* ZrSi5C6 (P3m1): GFN1-xTB (tight binding) (remark: without LO-TO splitting) top optical phonon 831 cm-1
* CaZrCo10 (P6/mmm): PET-OMat-S (machine-learned potential) (remark: without LO-TO splitting) top optical phonon 322 cm-1
* NiAg3Al3 (Cm): PET-OMat-S (machine-learned potential) (remark: without LO-TO splitting) top optical phonon 326 cm-1
* Ta3VO10 (Amm2), +3% shear strain between [001] and [100]: PBEsol (remark: without LO-TO splitting) top optical phonon 1015 cm-1
* Fe5Ga3Al2 (C2/m): MACE-MPA-0 (machine-learned potential) (remark: without LO-TO splitting) top optical phonon 296 cm-1
* CdTe: PBE (remark: without LO-TO splitting) top optical phonon 132 cm-1; vs experiment: highest zone-centre phonon 141 cm⁻¹ (Raman scattering)
* ZnSnN2 (R3m), on the lattice of ZnGeN2: PBEsol (remark: without LO-TO splitting) top optical phonon 728 cm-1
* Ba2ZrTaO6 (P4/mmm): PBEsol (remark: without LO-TO splitting) top optical phonon 660 cm-1
* PtCoAl2 (P4/mmm): PBEsol (remark: without LO-TO splitting) top optical phonon 418 cm-1
* rock-salt LiCl (Fm-3m), +1% biaxial strain in the (001) plane: PBEsol (remark: without LO-TO splitting) top optical phonon 224 cm-1; vs experiment: LiCl (Fm-3m): highest zone-centre phonon 201 cm⁻¹ (film, far-infrared transmission)
* layered LiCoO2 (R-3m), -1% biaxial strain in the (11-20) plane: PET-MAD-S 1.6 (machine-learned potential) (remark: without LO-TO splitting) top optical phonon 605 cm-1; vs experiment: unstrained LiCoO2 (rhombohedral layered, R-3m): highest zone-centre phonon 595 cm⁻¹ (Raman spectroscopy)
* breithauptite (NiSb) (P6_3/mmc), +2% biaxial strain in the (0001) plane: PET-MAD-S 1.6 (machine-learned potential) (remark: without LO-TO splitting) top optical phonon 269 cm-1
* alpha-quartz SiO2, at 1.5 GPa: r2SCAN (remark: without LO-TO splitting) top optical phonon 1159 cm-1; vs experiment: SiO2 (P3221) at ambient pressure: highest zone-centre phonon 1157 cm⁻¹ (1.5 K, infrared reflectivity fit)
* γ-GaSe (R3m), +2% biaxial strain in the (0001) plane, other dimensions held: SevenNet-0+D3(BJ) (machine-learned potential) (remark: without LO-TO splitting) top optical phonon 275 cm-1; vs experiment: unstrained GaSe (γ, R3m): highest zone-centre phonon 307.4 cm⁻¹ (single crystal, 298 K, A1 mode, Raman scattering)
* AgCdN (P-6m2): LDA (remark: without LO-TO splitting) top optical phonon 621 cm-1
* InScO3 (R3c): LDA (remark: without LO-TO splitting) top optical phonon 645 cm-1
* CoAgCu2 (P2/m): EAM (force field) (remark: without LO-TO splitting) top optical phonon 255 cm-1
* HgZnSTe (P3m1): SevenNet-0 (machine-learned potential) (remark: without LO-TO splitting) top optical phonon 249 cm-1
* NaGe2N3 (Cmc2_1), -1.5% uniaxial strain along [010]: PBE (remark: without LO-TO splitting) top optical phonon 868 cm-1
* HfRe2 (P6_3/mmc), +1.5% biaxial strain in the (0001) plane: SevenNet-l3i5 (machine-learned potential) (remark: without LO-TO splitting) top optical phonon 259 cm-1
* TaVCo4 (F-43m): MACE-MPA-0 (machine-learned potential) (remark: without LO-TO splitting) top optical phonon 344 cm-1
* AlN, +3% biaxial strain in the (0001) plane, other dimensions held: r2SCAN+D4 (remark: without LO-TO splitting) top optical phonon 709 cm-1; vs experiment: AlN (F-43m): highest zone-centre phonon 646 cm⁻¹ (film, infrared spectroscopic ellipsometry)
* cubic AlP, +2.25% biaxial strain in the (001) plane, other dimensions held: r2SCAN (remark: without LO-TO splitting) top optical phonon 416 cm-1; vs experiment: unstrained AlP (zincblende, F-43m): zone-centre TO phonon 54.5 meV
* wurtzite AlSb (P6_3mc), -1.5% uniaxial strain along [0001]: RPBE+D3 (remark: without LO-TO splitting) top optical phonon 327 cm-1; vs experiment: unstrained AlSb (F-43m): highest zone-centre phonon 319 cm⁻¹ (infrared reststrahlen reflectivity)
* RuNiSi2 (P2_1): MACE-MPA-0 (machine-learned potential) (remark: without LO-TO splitting) top optical phonon 373 cm-1
* Cr3NiBi4 (P-3m1): SevenNet-l3i5 (machine-learned potential) (remark: without LO-TO splitting) top optical phonon 182 cm-1
* cubic ZnS: PBE (remark: without LO-TO splitting) top optical phonon 261 cm-1; vs experiment: highest zone-centre phonon 277 cm⁻¹ (Raman scattering at room temperature)
* MgAl2 (I4/mmm), at 4 GPa: PET-OMat-S (machine-learned potential) (remark: without LO-TO splitting) top optical phonon 290 cm-1
* ferroelectric LiNbO3 (R3c), at 6 GPa: PBEsol (remark: without LO-TO splitting) top optical phonon 894 cm-1; vs experiment: LiNbO3 (R-3) at ambient pressure: highest zone-centre phonon 738 cm⁻¹ (powder, Raman scattering)
* TiSi (Cmmm), +0.5% biaxial strain in the (010) plane: PBEsol (remark: without LO-TO splitting) top optical phonon 360 cm-1
* MgSnN2 (P3m1): PBEsol (remark: without LO-TO splitting) top optical phonon 658 cm-1
* InAl2AsSb2 (Cm): PET-MAD-S 1.6 (machine-learned potential) (remark: without LO-TO splitting) top optical phonon 335 cm-1